Simulation summary

| Crystal | Symmetry | System | experiment | Functional | Remark | Result |
|---|---|---|---|---|---|---|
| orthorhombic niobium platinum germanide NbPtGe | Pnma | - | a = 6.447, b = 3.927, c = 7.502 Å (powder XRD, on the paper's own axes) | r2SCAN meta-GGA | - | density 12.45 g/cm³; mean distance to the nearest neighbour 2.526 Å; lattice constant a 6.521 Å; lattice constant b 3.905 Å; lattice constant c 7.553 Å; mean distance from the Nb site to its 13 nearest neighbours 2.954 Å |
| cubic Rb₂KNF₆ | Fm-3m | - | - | HSE06 hybrid DFT | - | density 3.473 g/cm³; mean distance to the nearest neighbour 2.126 Å; lattice constant a 8.647 Å; mean distance from the K site to its 6 nearest neighbours 2.527 Å |
| monoclinic hafnium zirconium titanium nitride HfZr₂TiN₄ | C2 | - | - | r2SCAN meta-GGA | - | density 8.478 g/cm³; mean distance to the nearest neighbour 2.213 Å; lattice constant a 6.368 Å; lattice constant b 12.71 Å; lattice constant c 5.508 Å; β of the conventional cell 125.3 ° |
| rhombohedral tin selenide Sn₅Se₆ | R-3m | - | - | r²SCAN+rVV10 | - | density 6.061 g/cm³; mean distance to the nearest neighbour 2.836 Å; lattice constant a 4.107 Å; lattice constant c 60.04 Å; mean distance from the Se site to its first shell of neighbours 2.941 Å |
| orthorhombic Fe-Pd-Au compound Fe₂Pd₆Au | Fmmm | ferromagnetic (100) sheets with alternating magnetization | - | DFT (PBEsol) | - | density 12.21 g/cm³; mean distance to the nearest neighbour 2.643 Å |
| orthorhombic silver bismuth selenide Ag₃BiSe₄ | Pmm2 | - | - | r2SCAN meta-GGA | - | density 6.204 g/cm³; mean distance to the nearest neighbour 2.605 Å |
| rhombohedral InAl₄NAs₄ | R3m | - | - | r2SCAN meta-GGA | - | density 4.197 g/cm³; mean distance to the nearest neighbour 2.311 Å; lattice constant a 3.908 Å; lattice constant c 48.13 Å; mean distance from the As site to its 4 nearest neighbours 2.457 Å |
| monoclinic tin manganese oxide SnMnO₄ | P2₁/c | - | - | r2SCAN meta-GGA | - | density 6.183 g/cm³; mean distance to the nearest neighbour 1.916 Å; lattice constant a 5.450 Å; lattice constant b 4.613 Å; lattice constant c 5.469 Å; β of the conventional cell 111.8 ° |
| monoclinic In₅BN₅P | Cm | - | - | r2SCAN meta-GGA | - | density 6.157 g/cm³; mean distance to the nearest neighbour 2.003 Å; lattice constant a 18.40 Å; lattice constant b 3.633 Å; lattice constant c 5.543 Å; β of the conventional cell 93.05 ° |
| monoclinic Bi₈TeSe₃P₂ | Pm | - | - | r²SCAN+D3(BJ) | - | density 8.512 g/cm³; mean distance to the nearest neighbour 2.921 Å; lattice constant a 7.192 Å; lattice constant b 4.204 Å; lattice constant c 13.66 Å; β of the conventional cell 97.70 ° |
| tetragonal Ir-Ni-Cu compound Ir₃Ni₂Cu | P4mm | - | - | DFT (PBEsol) | - | density 16.73 g/cm³; mean distance to the nearest neighbour 2.547 Å; lattice constant a 2.674 Å; lattice constant c 10.52 Å; mean distance from the Ir site to its 12 nearest neighbours 2.633 Å |
| monoclinic copper manganese selenide CuMn₂Se₄ | C2/m | - | - | r2SCAN meta-GGA | - | density 5.941 g/cm³; mean distance to the nearest neighbour 2.532 Å; lattice constant a 13.22 Å; lattice constant b 3.715 Å; lattice constant c 6.341 Å; β of the conventional cell 118.5 ° |
| Mg4SnSe5 | R-3m | - | - | r2SCAN meta-GGA | - | density 4.640 g/cm³; mean distance to the nearest neighbour 2.772 Å; lattice constant a 3.935 Å; lattice constant c 48.90 Å; mean distance from the Mg site to its 6 nearest neighbours 2.752 Å |
| NaAu3HfTe4 | P-43m | - | - | r2SCAN meta-GGA | - | density 7.754 g/cm³; mean distance to the nearest neighbour 2.772 Å; lattice constant a 6.534 Å; mean distance from the Hf site to its 4 nearest neighbours 2.725 Å |
| tetragonal tin silicide Sn₅Si₃ | P-4m2 | - | - | r2SCAN meta-GGA | - | density 4.872 g/cm³; mean distance to the nearest neighbour 2.624 Å; lattice constant a 4.321 Å; lattice constant c 12.38 Å; mean distance from the Sn site to its 4 nearest neighbours 2.746 Å |
| orthorhombic Pd-Pt-Ga compound Pd₂Pt₆Ga | Imm2 | - | - | r2SCAN meta-GGA | - | density 17.88 g/cm³; mean distance to the nearest neighbour 2.728 Å; lattice constant a 3.917 Å; lattice constant b 8.299 Å; lattice constant c 8.302 Å; mean distance from the Ga site to its 12 nearest neighbours 2.742 Å |
| tetragonal FeGeO₂ | P4/nmm | - | - | r²SCAN+rVV10 | not the ground state | density 4.817 g/cm³; mean distance to the nearest neighbour 2.003 Å; lattice constant a 3.764 Å; lattice constant c 7.811 Å; mean distance from the Fe site to its 4 nearest neighbours 1.966 Å |
| tetragonal chromium platinum nitride Cr₃PtN | P-4m2 | - | - | DFT (PBEsol) | - | density 10.96 g/cm³; mean distance to the nearest neighbour 2.049 Å; lattice constant a 3.795 Å; lattice constant c 3.839 Å; mean distance from the Cr site to its 2 nearest neighbours 1.907 Å |
| orthorhombic Rh-Cu compound RhCu₅ | Amm2 | - | - | r2SCAN meta-GGA | - | density 9.696 g/cm³; mean distance to the nearest neighbour 2.516 Å; lattice constant a 4.210 Å; lattice constant b 2.608 Å; lattice constant c 13.12 Å; shortest distance from Rh to another atom 2.562 Å |
| MnBi2S4 | C2/m | spins alternating (001) planes | - | r2SCAN meta-GGA | - | density 5.944 g/cm³; mean distance to the nearest neighbour 2.591 Å |
| tetragonal Ta-V compound Ta₂V | I4/mmm | - | - | r2SCAN meta-GGA | - | density 13.85 g/cm³; mean distance to the nearest neighbour 2.733 Å; lattice constant a 3.192 Å; lattice constant c 9.722 Å; mean distance from the V site to its 8 nearest neighbours 2.733 Å |
| orthorhombic Sc-In compound Sc₅In₃ | Cmmm | - | - | DFT (PBEsol) | - | density 5.333 g/cm³; mean distance to the nearest neighbour 2.999 Å; lattice constant a 6.971 Å; lattice constant b 10.14 Å; lattice constant c 5.014 Å; mean distance from the Sc site to its 12 nearest neighbours 3.212 Å |
| Sr3MnBi2O9 | P-3m1 | - | - | r2SCAN meta-GGA | - | density 6.915 g/cm³; mean distance to the nearest neighbour 2.181 Å; lattice constant a 5.823 Å; lattice constant c 7.196 Å; mean distance from the Sr site to its 12 nearest neighbours 2.922 Å |
| orthorhombic titanium palladium silicide TiPdSi₂ | Pmmm | - | - | DFT (PBEsol) | - | density 6.319 g/cm³; mean distance to the nearest neighbour 2.645 Å; lattice constant a 3.503 Å; lattice constant b 3.963 Å; lattice constant c 3.984 Å; mean distance from the Pd site to its 12 nearest neighbours 2.702 Å |